Simulation summary

Crystal  Space group  System  Method  Remark  Result  experiment
Ti6AlGaC2  Fm-3m  -  LDA  -  electronic DOS in a window of about ±0.4 eV centered on the Fermi energy 0.630 states/eV per atom; polycrystalline shear modulus in the Voigt-Reuss-Hill approximation 110.1 GPa; Young's modulus (Voigt–Reuss–Hill average) 273.2 GPa; highest Γ-point phonon frequency of the simulation cell 731.8 cm^-1; energy relative to the composition-weighted average of Ti3AlC and Ti3GaC in their Pm-3m forms 0.584 meV/atom; VRH Poisson's ratio 0.240  -
tetragonal LaY2HfO  P4/mmm  -  SevenNet-0 (machine-learned potential)  doubtful: it relaxed to a cell whose proportions differ from the given one's by over 8%  polycrystalline shear modulus in the Voigt-Reuss-Hill approximation 19.32 GPa; Young's modulus (Voigt–Reuss–Hill average) 52.58 GPa; elastic constant C11 86.97 GPa; elastic constant C12 48.48 GPa; elastic constant C13 50.69 GPa; elastic constant C33 93.07 GPa  -
tetragonal KCuO  I4/mmm  -  SOGGA  -  volume per atom 19.2 Å³ per atom  volume = 19.82 Å³/atom (diffraction)
tetragonal HfZrCu  P4/mmm  -  BEEF-vdW  doubtful: the average over energy may be far from the value at the Fermi level itself, and can even change the other way  electronic DOS in a window of about ±0.2 eV centered on the Fermi energy 0.594 states/eV per atom  -
rhombohedral CdZn4S3Se2  R3m  -  vdW-DF2  -  formation energy from the elements -0.82 eV/atom  -
orthorhombic Pt2B  Pnnm  -  PET-OMat-S (machine-learned potential)  without LO-TO splitting  highest-frequency Γ mode without LO–TO splitting 595 cm^-1  -
ZrPtO4  I41md  -  mBJ  doubtful  effective mass of electrons 0.99 m0  -
MgCd2HgTe4  P-42m  -  HSE  -  volume per atom 34.9 Å³ per atom  -
tetragonal La2YSn  P4/mmm  -  GGA-PBEsol  -  lowest ω_opt(Γ) (< 0 if imaginary) 63.44 cm^-1; ρ_ph(300 K) in the ab plane 80.01 micro-ohm cm; e-ph resistivity at 300 K (I ∥ c) 73.80 micro-ohm cm; electron-phonon coupling constant λ 0.882; electronic MFP λ_e (T = 300 K) 1.989 nm  -
Li3Ga  Fm-3m  -  r²SCAN  without LO-TO splitting  highest-frequency Γ mode without LO–TO splitting 387 cm^-1  -
2H-Au  -  initially HCP  r²SCAN  doubtful  total energy with respect to the face-centered cubic phase 2.49 meV/atom  -
Cu3Rh2Pt  P3m1  on the lattice of Ru3Rh2Pt  r²SCAN  -  mean NN distance 2.655 Å; average of the 12 shortest interatomic distances from the Cu site 2.677 Å  -
tetragonal AgInGeSe4  I-4  under uniaxial strain of +1.5% in the [001] direction  MACE-MPA-0 (machine-learned potential)  -  volume per atom 27.7 Å³ per atom  -
Ca4AsSbO  I4mm  +1.6% biaxial strain in the (100) plane  HSE12s  -  calculated minimum direct band gap 1.954 eV  -
rhombohedral Hf2Mn3Ga  R-3m  (0001) biaxial strain, ε = +0.5%  PET-OMat-S (machine-learned potential)  -  volume per atom 14.7 Å³ per atom  -
tetragonal Co5Al4Ge  P4/mmm  under uniaxial strain of -0.5% in the [001] direction  GGA-PBEsol  -  net magnetization 0.12 μB per atom  -
ScGaAl2N4  Cm  -3% uniaxial strain along [001]  GGA-PBEsol  -  first-shell Al bond distance (max.) 1.946 Å; average strain perpendicular to the loading direction 0.970 %  -
monoclinic HfZrV10  C2/m  (001) biaxial strain, ε = +1.6%  HSE  -  calculated band gap 0.00 eV  -
triclinic In2Se5S  P1  -  HSE06+D3(BJ)  without LO-TO splitting  highest-frequency Γ mode without LO–TO splitting 313 cm^-1  -
trigonal Sc3Pt2  P-3m1  -  AM05  -  lowest ω_opt(Γ) (< 0 if imaginary) 96.44 cm^-1  -
perovskite BiInO3  Pna21  (001) biaxial strain, ε = +2.4%  SevenNet-l3i5 (machine-learned potential)  -  volume per atom 14.9 Å³ per atom  unstrained BiInO3 (Pna21): volume = 13.99 Å³/atom (diffraction)
tetragonal SrHfO3  I4/mcm  (110) biaxial strain, ε = -1.5%  GGA-PBEsol  -  lowest ω_opt(Γ) (< 0 if imaginary) -100.7 cm^-1; average high-frequency dielectric constant 4.489; directionally averaged long-wavelength refractive index 2.119  -
trigonal IrCu2Al3  P-3m1  -  HSE  -  electronic DOS in a window of about ±0.2 eV centered on the Fermi energy 0.212 states/eV per atom  -
hexagonal PtZn2Al  P63/mmc  -  PET-OMat-S (machine-learned potential)  without LO-TO splitting  highest-frequency Γ mode without LO–TO splitting 339 cm^-1  -